First-principles data

formula & space group & system & experiment & method & atomic volume [Å³ per atom] \\
\hline
nevskite (bismuth monoselenide) & #164 & -1.6% (0001) biaxial strain & unstrained BiSe (Fm-3m): volume 26.87 Å³/atom (diffraction) & GFN1-xTB (tight binding) & 26.4 \\
Ge3Si2 & R3m & -1.5% biaxial strain in the (100) plane & - & Tersoff (force field) & 21.1 \\